Simulation summary

1. Pb3Si3Ge2 (space group Pmm2): optB88-vdW B_0 42 GPa
2. PbGe7 (space group P-4m2): DFT-HSE06 B_0 62 GPa
3. Sr4Rh4PbSi3 (space group I4mm): DFT-PBEsol B_0 34 GPa
4. Y2Pt3AuAl2 (space group P3m1): PET-OMat-S (machine-learned potential) B_0 120 GPa
5. AgZrSe2 (space group P-3m1): DFT-HSE06 B_0 74 GPa
6. V2In (space group I4/mmm): PET-OMAD-S (machine-learned potential) B_0 137 GPa
7. Pd3Cu (space group Pmmm): PET-OMAD-S (machine-learned potential) B_0 179 GPa
8. K4Li4TeSe3 (space group Pm): PET-OMAD-S (machine-learned potential) B_0 23 GPa
9. CaScLi2Ga2 (space group P-3m1): DFT-PBEsol B_0 42 GPa
10. Nb2VC3 (space group P-3m1): DFT-HSE06 B_0 331 GPa
11. Nb2PdSi2 (space group Immm): PET-OMAD-S (machine-learned potential) B_0 181 GPa
12. Zr2Mo2C3 (space group R-3m): DFT-PBEsol B_0 258 GPa
13. Hf3SiC (space group Pm-3m): DFT-PBEsol B_0 164 GPa
14. Pb2HfZrO6 (space group R3): DFT-PBEsol B_0 40 GPa
15. Ta4AlW5 (space group P4/mmm): DFT-PBEsol B_0 252 GPa
16. TiTaNb (space group I4mm): PET-OMat-S (machine-learned potential) B_0 130 GPa
17. MgScCu2 (space group P63/mmc): PET-OMat-S (machine-learned potential) B_0 77 GPa
18. Zn2SnSiO6 (space group R3): SevenNet-l3i5+D3(BJ) (machine-learned potential) B_0 207 GPa
19. AgSeO3 (space group P2_1/m): HSEsol B_0 84 GPa
20. Sr2Fe2OS2H2 (space group I4/mmm): DFT-PBEsol B_0 47 GPa
21. AgCuAl2Te4 (space group I-42m): DFT (LDA) B_0 60 GPa
22. cubic CdSe (space group F-43m): PET-OMAD-S (machine-learned potential) B_0 51 GPa [observed: CdSe (wurtzite, P63mc): bulk modulus = 53 GPa]
23. TaWMo2S8 (space group P3m1): rVV10 B_0 58 GPa
24. Si6GeSn5 (space group P3m1): PET-MAD-S 1.6 (machine-learned potential) B_0 61 GPa